Computed values

- Mg2SrSb2 [P-3m1]: GW (G0W0@PBE) calculated direct band gap 2.201 eV
- BaCu2S2 [I4/mmm], +2% biaxial strain in the (001) plane: LDA (remark: doubtful: the gap is so narrow that the bands may be crossed or inverted) calculated direct band gap 0.141 eV; vs observed: unstrained BaCu2S2 (α, Pnma): band gap = 2.3 eV
- α-CsCl, at 3 GPa: LDA calculated direct band gap 4.912 eV; vs observed: CsCl (Pm-3m) at ambient pressure: band gap = 8.1 eV
- SnKAs [P6_3mc]: GW (G0W0@PBE) (remark: doubtful: the step to a band edge, which was taken from another method's bands, may not hold here) calculated direct band gap 0.835 eV
- CaBr2 [Fm-3m]: LDA calculated direct band gap 3.459 eV
- rock-salt SrS [Fm-3m], at 8 GPa: GW (G0W0@PBE) calculated direct band gap 3.993 eV; vs observed: SrS (NaCl structure, Fm-3m) at ambient pressure: smallest direct gap = 4.83 eV (2 K, at X)
- Al2GaAs3 [P3m1]: PBEsol calculated direct band gap 1.055 eV
- wurtzite ZnTe [P63mc]: PBEsol calculated direct band gap 1.265 eV; vs observed: ZnTe (P63mc): band gap = 2.3 eV (nanostructure, micro-photoluminescence of single nanowires at room temperature)
- rock-salt PbSe, under uniaxial strain of +4.5% in the [001] direction: HSE06@PBE calculated direct band gap 0.617 eV; vs observed: unstrained PbSe (rocksalt, Fm-3m): smallest direct gap = 0.29 eV (300 K)
- LiPGeO4 [I-4], at the lattice parameters of LiBGeO4: HSE06@PBE calculated direct band gap 3.548 eV
- ordered AlP0.5As0.5 [P-4m2], (001) biaxial strain, ε∥ = +4.5%, ε⊥ = 0: PBEsol calculated direct band gap 1.244 eV
- zinc-blende GaSb [F-43m]: r²SCAN calculated direct band gap 0.380 eV; vs observed: band gap = 0.67 eV (298 K)
- rock-salt SrO [Fm-3m], at 12 GPa: PBE0@PBE calculated direct band gap 5.686 eV; vs observed: SrO (NaCl type, Fm-3m) at ambient pressure: smallest direct gap = 5.79 eV (single crystal, 2 K, direct gap at X point)
- Al2GaP3 [I-4m2], uniaxial strain ∥ [001]: +1.6%, transverse dimensions constant: PBE0@PBE (remark: doubtful: the k-mesh, or the interpolation on it, may be too coarse) calculated direct band gap 3.305 eV
- ordered Ga0.5Al0.5N [R3m], at 4.5 GPa: HSE06@PBE calculated direct band gap 4.217 eV
- zinc-blende AlAs [F-43m], +0.75% biaxial strain in the (110) plane: GW (G0W0@LDA) calculated direct band gap 2.389 eV; vs observed: unstrained AlAs (F-43m): smallest direct gap = 3.1 eV